DFT results

Formula	Space group	Case	Functional	Result	measured
MgTiO3	R-3c	-	DFT-PBEsol	cell length a 5.174 Å; cell parameter along the c axis 13.17 Å; mass density 3.920 g/cm3; mean NN distance 1.956 Å; shortest Mg–X distance (X in the first shell) 1.980 Å; longest Mg–neighbour distance in the first coordination sphere 1.980 Å	MgTiO3 (geikielite, rhombohedral, R-3): density 3.896 g/cm³ (X-ray)
Ga4As3Sb	R3m	-2.4% biaxial strain in the (0001) plane	DFT-r2SCAN	cell length a 3.994 Å; cell parameter along the c axis 40.55 Å; mass density 5.561 g/cm3; mean NN distance 2.457 Å; shortest As–X distance (X in the first shell) 2.438 Å; longest As–neighbour distance in the first coordination sphere 2.456 Å	-
BaSrHfTiO6	Cm	+1% uniaxial strain along [001]	DFT-r2SCAN	cell length a 9.921 Å; lattice parameter b 5.703 Å; cell parameter along the c axis 5.777 Å; mass density 6.839 g/cm3; mean NN distance 2.152 Å; shortest Ba–X distance (X in the first shell) 2.829 Å	-
LaAlO3	Imma	-	DFT-PBEsol	cell length a 5.343 Å; lattice parameter b 7.545 Å; cell parameter along the c axis 5.367 Å; mass density 6.566 g/cm3; mean NN distance 2.012 Å	LaAlO3 (pseudocubic perovskite, R-3c): density 6.51 g/cm³ (single crystal, 298 K)
LaMn2Ge2	I4/mmm	no spin	DFT-PBEsol	cell length a 4.029 Å; cell parameter along the c axis 10.51 Å; mass density 7.671 g/cm3; mean NN distance 2.524 Å	LaMn2Ge2 (ThCr2Si2-type tetragonal, I4/mmm): a = 4.196, c = 10.981 Å (300 K, powder XRD)
La2RuAlO6	P4/mmm	at 2.5 GPa	DFT-PBEsol	cell length a 3.838 Å; cell parameter along the c axis 7.662 Å; mass density 7.382 g/cm3; mean NN distance 2.049 Å; shortest La–X distance (X in the first shell) 2.695 Å; longest La–neighbour distance in the first coordination sphere 2.728 Å	-
Cr2FeRuN	P4/mmm	at 3 GPa	DFT-PBEsol	cell length a 3.753 Å; cell parameter along the c axis 3.658 Å; mass density 8.859 g/cm3; mean NN distance 2.006 Å; shortest N–X distance (X in the first shell) 1.829 Å; longest N–neighbour distance in the first coordination sphere 1.877 Å	-
ScCo3Al9	R32	-	DFT-PBE	cell length a 7.192 Å; cell parameter along the c axis 27.34 Å	-
Pb2SnTiO6	P4mm	-4.5% biaxial strain in the (001) plane	DFT-PBE	cell length a 5.414 Å; cell parameter along the c axis 5.043 Å; mass density 7.606 g/cm3; mean NN distance 2.033 Å; shortest Ti–X distance (X in the first shell) 1.741 Å; longest Ti–neighbour distance in the first coordination sphere 1.741 Å	-
Cu2ZnSnSSe3	Cm	+1% biaxial strain in the (001) plane	DFT-PBEsol	cell length a 7.958 Å; lattice parameter b 8.011 Å; cell parameter along the c axis 6.803 Å; mass density 5.469 g/cm3; mean NN distance 2.352 Å; shortest Sn–X distance (X in the first shell) 2.484 Å	-
orthorhombic NaBF4	-	-0.5% biaxial strain in the (100) plane	DFT-PBEsol	cell length a 6.851 Å; lattice parameter b 6.140 Å; cell parameter along the c axis 6.816 Å; mass density 2.544 g/cm3; mean NN distance 1.553 Å; shortest F–X distance (X in the first shell) 1.403 Å	NaBF4 (Cmcm): a = 6.837, b = 6.262, c = 6.792 Å (diffraction, on the paper's own axes); unstrained NaBF4 (orthorhombic, Cmcm): density 2.47 g/cm³ (293 K)
SbVSe4	-	2D sheet, -1.6% uniaxial strain in its plane, at right angles to a shortest lattice vector	DFT-PBEsol	cell length a 3.569 Å; lattice parameter b 6.521 Å; mean NN distance 2.513 Å; height difference Δz between the highest and lowest atoms 3.088 Å; shortest Sb–X distance (X in the first shell) 2.701 Å; longest Sb–neighbour distance in the first coordination sphere 2.723 Å	-
EuErLuO4	Pnma	-	PBE+U	cell length a 10.07 Å; lattice parameter b 3.363 Å; cell parameter along the c axis 11.82 Å	-
Ni4GeSi3	Pm	-	DFT-PBE	cell length a 5.250 Å; lattice parameter b 3.375 Å; cell parameter along the c axis 5.693 Å; mass density 6.449 g/cm3; mean NN distance 2.304 Å; β (conventional cell) 90.05 degrees	-
Y2Fe12P7	P-3	-	DFT-PBE	cell length a 9.026 Å; cell parameter along the c axis 3.606 Å	-
LiSbO2	P3m1	at 4 GPa	PBE+D3(BJ)	cell length a 3.794 Å; mass density 4.814 g/cm3; mean NN distance 2.099 Å; (V − V0)/V0 -6.377 %	-
CdZn3SeTe3	Pmm2	-	DFT-PBEsol	cell length a 4.300 Å; lattice parameter b 8.560 Å; cell parameter along the c axis 6.079 Å; mass density 5.717 g/cm3; mean NN distance 2.562 Å	-
Ba2LiOsO6	Fm-3m	+1.5% biaxial strain in the (111) plane	DFT-PBE	cell length a 8.261 Å; mass density 6.692 g/cm3; mean NN distance 2.142 Å; shortest O–X distance (X in the first shell) 1.917 Å; longest O–neighbour distance in the first coordination sphere 1.917 Å; strain along the (111) plane normal -0.774 %	unstrained Ba2LiOsO6 (Fm-3m): a = 8.105 Å (diffraction)
ZnHgSSe	Pmm2	-	DFT-r2SCAN	cell length a 4.039 Å; lattice parameter b 4.093 Å; cell parameter along the c axis 5.868 Å; mass density 6.455 g/cm3; mean NN distance 2.440 Å; shortest Zn–X distance (X in the first shell) 2.367 Å	-
LaScSi2O7	C2	-	DFT-PBE	cell length a 6.972 Å; lattice parameter b 8.894 Å; cell parameter along the c axis 4.721 Å; mass density 4.062 g/cm3; mean NN distance 1.749 Å; β (conventional cell) 100.5 degrees	-
Ta3Nb3Sn2	Pmm2	-1% uniaxial strain along [100]	DFT-PBEsol	cell length a 5.149 Å; lattice parameter b 5.329 Å; cell parameter along the c axis 5.278 Å; mass density 12.14 g/cm3; mean NN distance 2.656 Å; shortest Nb–X distance (X in the first shell) 2.536 Å	-
ZrTi	P-3m1	-	DFT-PBEsol	cell length a 3.035 Å; cell parameter along the c axis 9.783 Å; mass density 5.920 g/cm3; mean NN distance 2.905 Å	-
TaMo3Se8	Imm2	-1% biaxial strain in the (010) plane	PBE+D3(BJ)	cell length a 3.285 Å; lattice parameter b 25.31 Å; cell parameter along the c axis 5.694 Å; mass density 7.720 g/cm3; mean NN distance 2.534 Å; shortest Ta–X distance (X in the first shell) 2.560 Å	-
Sc2AlBiO6	R3	+1% biaxial strain in the (0001) plane	DFT-PBEsol	cell length a 5.438 Å; cell parameter along the c axis 13.59 Å; mass density 6.038 g/cm3; mean NN distance 2.018 Å; shortest Bi–X distance (X in the first shell) 2.321 Å; longest Bi–neighbour distance in the first coordination sphere 2.470 Å	-